Calculated properties

According to SevenNet-l3i5+D3(BJ) (machine-learned potential), ZnHg2Be3Se6 [P3m1] (remark: without LO-TO splitting) has a top optical phonon of 565 cm-1. At the r²SCAN level, MgO2 [Pa-3] (-4.5% biaxial strain in the (001) plane, other dimensions held) (remark: without LO-TO splitting) shows a top optical phonon of 963 cm-1. At the r²SCAN level, rock-salt HgS [Fm-3m] (remark: without LO-TO splitting) shows a top optical phonon of 125 cm-1. Experiment gives HgS (P3121) a highest zone-centre phonon of 342 cm⁻¹ (Raman and infrared spectroscopy). According to PET-OMAD-S (machine-learned potential), half-Heusler SnRhNb (remark: without LO-TO splitting) has a top optical phonon of 226 cm-1. At the r²SCAN level, In3PSb2 [Pmm2] (remark: without LO-TO splitting) shows a top optical phonon of 305 cm-1. According to r²SCAN, BeCsBrCl2 [Cc] (+1.2% uniaxial strain along [100]) (remark: without LO-TO splitting) has a top optical phonon of 597 cm-1. According to r2SCAN+rVV10, CaGeBr4 [C2/m] (on the lattice of CaGeCl4) (remark: without LO-TO splitting) has a top optical phonon of 261 cm-1. According to BEEF-vdW, TiAs2S6 [R3] (remark: without LO-TO splitting) has a top optical phonon of 381 cm-1. At the r²SCAN level, Ta5WC6 [C222] (remark: without LO-TO splitting) shows a top optical phonon of 739 cm-1. At the r²SCAN level, K2TeSOF4 [Cm] (remark: without LO-TO splitting) shows a top optical phonon of 811 cm-1. According to GGA-PBEsol, CuPt6Sc [P4/mmm] (remark: without LO-TO splitting) has a top optical phonon of 253 cm-1. At the rVV10 level, Ge2MnSe4 [R-3m] (at 2 GPa) (remark: without LO-TO splitting) shows a top optical phonon of 264 cm-1. According to PET-OMat-S (machine-learned potential), PdRb2OSe [Imm2] (+1.8% shear strain between [010] and [001]) (remark: without LO-TO splitting) has a top optical phonon of 388 cm-1. According to r2SCAN+rVV10, PbSnS2 [Pm] (remark: doubtful: the cells may differ in a second way, such as a distortion that only some of them made, so their differences needn't come from the stated change; without LO-TO splitting) has a top optical phonon of 256 cm-1. According to r²SCAN, Pb2Sb2O4BrCl [Amm2] (+1.6% uniaxial strain along [001], other dimensions held) (remark: without LO-TO splitting) has a top optical phonon of 569 cm-1. At the GGA-PBEsol level, NiPdF6 [R-3] (+1.5% shear strain between [0001] and [11-20]) (remark: without LO-TO splitting) shows a top optical phonon of 560 cm-1.